WC predicts that cubic Pd1 Sb1 Zr6 (space group Pm-3, cubic) has a DOS near EF (about ±0.2 eV) of 0.859 states/eV per atom.
HSE06 predicts that Mn3Fe5 (space group R32) has a lowest optical phonon frequency at Γ (imaginary shown as negative) of -786.5 cm^-1.
PBEsol predicts that D019 YAl3 (space group P63/mmc) has an electrical resistivity at 300 K of 17.9 μΩ·cm.
r2SCAN predicts that Ta2PtAl3 (space group P63/mmc) (on the lattice of Ta2NiAl3) has an electrical resistivity at 300 K of 14.0 μΩ·cm.
vdW-DF3-opt2 gives tetragonal Ge1 Si5 (space group I-4m2, tetragonal) (at a pressure of 1 GPa) an atomic volume of 20.5 A^3/atom.
r2SCAN gives triclinic B2 Ba2 Ca1 O2 Se4 (space group P-1, triclinic) a ΘD (elastic) of 237.8 K.
HSE06 predicts that trigonal Al1 Ga1 O12 Sc2 W2 (space group P-3, trigonal) has a highest Γ-point phonon frequency of the simulation cell of 848.5 cm^-1 and a formation energy referenced to the P-31c phases of ScAlWO6 and ScGaWO6 of -0.675 meV atom⁻¹.
rev-vdW-DF2 gives rhombohedral indium monosulfide (space group R-3m, rhombohedral) a lowest optical phonon frequency at Γ (imaginary shown as negative) of 43.98 cm^-1, a mean κ_lat (T = 300 K) of 9.151 W/mK, a 300 K lattice thermal conductivity (LTC) transverse to the c axis of 12.75 W/mK, a κL along the c axis at 300 K of 1.947 W/mK and an average κL at 300 K (isotopically pure) of 9.215 W/mK.
AFQMC predicts that rhombohedral Br1 Cs1 I2 (space group R-3m, rhombohedral) has a cohesive energy (E_coh) of 2.131 eV/atom.
PBEsol predicts that MgZnK2F6 (space group Fm-3m) has a static εr of 8.2.
When BP (zinc blende, F-43m) is measured, the highest zone-centre phonon is 794 cm⁻¹ (300 K, Raman scattering). WC predicts that wurtzite boron phosphide (remark: without LO-TO splitting) has a highest Γ-point phonon frequency of 818 cm^-1.
r2SCAN predicts that SC16 gallium arsenide (space group Pa-3, cubic) (uniaxial [001] strain of +2%) has a strain energy of 3.039 meV atom⁻¹ and a uniaxial stress (tension positive) of 2.361 GPa.